Al8 Cr1 (space group I4/mmm) by SevenNet-0 (machine-learned potential) => mean atomic volume 15.3 Å^3/atom
CaAuBi (space group P63/mmc) by r2SCAN meta-GGA => mean atomic volume 27.4 Å^3/atom [measured: CaAuBi (F-43m): volume 26.80 Å³/atom (diffraction)]
Ge1 O3 Ti1 (space group P4mm), at 8 GPa by HSE06+BSE => ground-state direct-exciton binding energy 0.376 eV, index of refraction at 589 nm (excitons included) 2.655
MgTiBr6 (space group R-3) by SevenNet-l3i5 (machine-learned potential) => C44 16.17 GPa, Poisson's ratio (Voigt–Reuss–Hill average) 0.234, speed of sound (longitudinal, polycrystalline) 3.087 km/s, transverse sound velocity vt of the polycrystalline aggregate 1.819 km/s, elastic-constant Debye temperature TD 196.1 K
Ag3 Hf1 Na1 Te4 (space group P-43m) by TASK => hole eff. mass (directional harmonic avg.) 0.561 m0
Fe1 Sb2 Ta6 (space group P-62m) by MACE-MPA-0 (machine-learned potential) => mean atomic volume 18.0 Å^3/atom
Ga1 Ir7 (space group Fm-3m) by rev-vdW-DF2 => speed of sound (longitudinal, polycrystalline) 5.274 km/s, transverse sound velocity vt of the polycrystalline aggregate 2.954 km/s, elastic-constant Debye temperature TD 403.5 K
In1 Lu1 N4 Sc2 (space group P2/m) by DFT (PBEsol) => hole eff. mass (directional harmonic avg.) 0.345 m0, GH 132.6 GPa, Young's modulus (Voigt–Reuss–Hill average) 324.5 GPa, Poisson's ratio (Voigt–Reuss–Hill average) 0.224, speed of sound (longitudinal, polycrystalline) 7.042 km/s
Ga4 Sc1 Ta2 (space group I4/mmm), biaxially strained by +0.75% in the (001) plane by SevenNet-l3i5 (machine-learned potential) => mean atomic volume 18.0 Å^3/atom
H1 O2 Tb1 (space group P21/m) by TASK => net magnetic moment μ 1.50 μB/atom
Cr2 Nb1 Te6 (space group P-31m) by SCAN+rVV10 (remark: not the ground state) => net magnetic moment μ 0.58 μB/atom
Zr2TaNbGe2 (space group Immm) by BEEF-vdW (remark: doubtful: it includes the strain energy of another functional's geometry) => E_f -0.64 eV atom⁻¹
ilmenite-type manganese metagermanate by r2SCAN+rVV10 => calculated minimum direct band gap 2.108 eV
Cd4SnSe2Te3 (space group R-3m) by PET-OMat-S (machine-learned potential) => frequency of the lowest Γ-point optical mode (negative values denote imaginary frequencies) -36.85 1/cm
Eu1 In2 Ni2 (space group C2/m) by LDA+U => net magnetic moment μ 1.42 μB/atom
Cd1 Hg1 S8 Si2 Tl4 (space group P-42m) by GW (G₀W₀@r2SCAN) => calculated minimum direct band gap 2.083 eV, 50th-percentile optical transition energy 5.987 eV
Ba1 K1 P1 (space group F-43m), (110) biaxial strain, ε∥ = +2.4%, ε⊥ = 0 by GW (G₀W₀@r2SCAN) => calculated minimum direct band gap 2.238 eV
C4H6Te2 (space group Fdd2) by TM => calculated minimum direct band gap 2.586 eV
Ag1 Al1 Ge1 S4 (space group I-4), [001] axis strained by +2%, remaining dimensions unchanged by SCAN0 => strong-absorption onset (α = 10 μm⁻¹) 4.391 eV, R at 589 nm 16.55 %, n at 589 nm 2.372, k at 589 nm 0.000, n at 193 nm 2.833, k at 193 nm 1.143
Ti2Cu4Ni2B (space group I4/mmm), on the lattice of Ti2Rh4Ni2B by r2SCAN meta-GGA => density of states within about 0.2 eV of the Fermi energy 0.879 states/eV per atom, near-EF spin polarization 32.08 %, maximum local spin moment 1.017 μ_B
NaTiHfTe4 (space group Cm), on the lattice of NaCrHfTe4 by HISS => net magnetic moment μ 0.14 μB/atom
Cl4 F2 K2 Se1 (space group I4/mmm) by HSE06 hybrid DFT => calculated E_gap 3.42 eV
Mo1 S6 Sr1 W1 (space group C2/c) by HSE06 hybrid DFT => E_f -0.84 eV atom⁻¹
MgWN2 (space group P63/mmc) by PET-OMat-S (machine-learned potential) => frequency of the lowest Γ-point optical mode (negative values denote imaginary frequencies) 84.66 1/cm